DFT results

Ti2Ag (space group Fmmm) by vdW-DF-cx -> density of states within about 0.4 eV of the Fermi level 0.800 states/eV per atom
Rb2GeClBr3 (space group Immm) by WC -> hole mass (harmonic mean over directions) 0.162 m_e
WAlS4 (space group Cmmm) by DFT-PBEsol -> density of states within about 0.2 eV of the Fermi level 0.596 states/eV per atom
Li3TaO4 (space group Pmn21), at 5 GPa by DFT (LDA) -> computed band gap 3.79 eV [lab value: Li3TaO4 (alloy, Fm-3m) at ambient pressure: band gap = 4.65 eV]
TaCrAl6 (space group P4/mmm) by DFT-PBEsol -> density of states within about 0.2 eV of the Fermi level 0.270 states/eV per atom, spin polarisation near the Fermi level 7.59 %, largest spin moment on one atom 1.470 μB, magnetocrystalline anisotropy (positive for an easy axis) -0.006 meV/atom, magnetocrystalline anisotropy per volume (positive for an easy axis) -0.064 MJ/m³, orbital moment of the most magnetic element 0.004 μB
Ge2Cd2S3Te (space group Cm) by DFT (r2SCAN) (remark: doubtful: it includes the strain energy of another functional's geometry) -> formation energy -0.35 eV per atom
BiGa2FeO6 (space group R3), on the lattice of BiIn2FeO6 by DFT (r2SCAN) -> elastic constant C11 72.05 GPa, elastic constant C12 64.92 GPa, elastic constant C13 -24.36 GPa, elastic constant C33 -222.3 GPa, elastic constant C44 -2.24 GPa, largest spin moment on one atom 3.945 μB
Ca2Au5Al2 (space group P4/mmm) by DFT-PBEsol -> volume 20.0 Å³ per atom
Pd4Co3Sn2 (space group C2/m) by vdW-DF-cx -> density of states within about 0.2 eV of the Fermi level 1.080 states/eV per atom, spin polarisation near the Fermi level -61.94 %, largest spin moment on one atom 1.569 μB
ScLuAl2O6 (space group P-3m1) by SevenNet-l3i5+D3(BJ) (machine-learned potential) -> formation energy -3.37 eV per atom
Mo4Se2TeS5 (space group Cm), cell parameters taken from Zr4Se2TeS5 by optB88-vdW -> density of states within about 0.4 eV of the Fermi level 0.753 states/eV per atom
Cu2Cd2PSb (space group R3m) by DFT-PBEsol -> density of states within about 0.2 eV of the Fermi level 0.263 states/eV per atom